DFT results

With PW91, we obtain for Ta5W3 (P2/m) a theoretical bandgap of 0.00 eV.
Calculations on a free-standing 2D crystal of Ga2SeTe2 (lattice fixed to that of Sb2SeTe2) with LDA (VWN) yield a theoretical bandgap of 0.00 eV.
With GW (G₀W₀@LDA), we obtain for ordered W0.5Mo0.5Se2 (P-6m2) (remark: doubtful) a theoretical bandgap of 1.30 eV. Experiment gives W0.5Mo0.5Se2 (monolayer, P63/mmc) an optical gap of 1.57 eV (monolayer, 300 K, photoluminescence).
Calculations on Zr3GeO8 (Immm) (under uniaxial strain of +1% in the [010] direction) with r2SCAN yield a theoretical bandgap of 2.58 eV.
With LDA+U, we obtain for calcite-type MnCO3 a theoretical bandgap of 3.64 eV.
With PBEsol, we obtain for wurtzite CdTe (P63mc) (at 1.5 GPa) a theoretical bandgap of 0.81 eV. When CdTe (P63mc) is measured, the band gap is 1.47 eV (film, UV-Vis absorption).
With GLLB-SC, we obtain for Pb2BaAs2O8 (P1) a theoretical bandgap of 5.41 eV.
Calculations on Ga2In2Se3Te (P3m1) (+2.4% [11-20]/[0001] shear strain) with HSE06 yield a theoretical bandgap of 0.59 eV.
Calculations on W2Nb2Se7Te (Cm) ((100) in-plane biaxial strain of +3%) with r2SCAN+rVV10 yield a theoretical bandgap of 0.00 eV.
With PBE0@PBE, we obtain for M'-TaYO4 (P2/c) ((100) in-plane biaxial strain of +3%) a theoretical bandgap of 6.67 eV. When TaYO4 (P2/c) is measured, the optical gap is 5.1 eV (at an unstated temperature, from absorption and luminescence, on a powder).
With PBE, we obtain for Al8P3As5 (Cm) (Cm order with 46% unlike pairs) a theoretical bandgap of 1.43 eV.
Calculations on ordered ZnSe0.5Te0.5 (P3m1) (ε_biax = +1.5% in the (11-20) plane, all other strains zero) with HSE06@PBE yield a theoretical bandgap of 1.07 eV. As measured, unstrained ZnSe0.5Te0.5 (alloy, F-43m) has a band gap of 2.12 eV.
With HSE06@PBE, we obtain for ordered Ge0.5Si0.5O2 (Cmmm) (under uniaxial strain of -1.2% in the [001] direction) a theoretical bandgap of 5.18 eV.
With HSEsol, we obtain for TiNbCN (Cm) a theoretical bandgap of 0.00 eV.
Calculations on BiSbSe3 (Cc) with HSE06@PBE yield a theoretical bandgap of 1.19 eV.
With HSE06, we obtain for ordered Sc0.5In0.5N (R-3m) ((10-10) in-plane biaxial strain of +2%) a theoretical bandgap of 2.68 eV.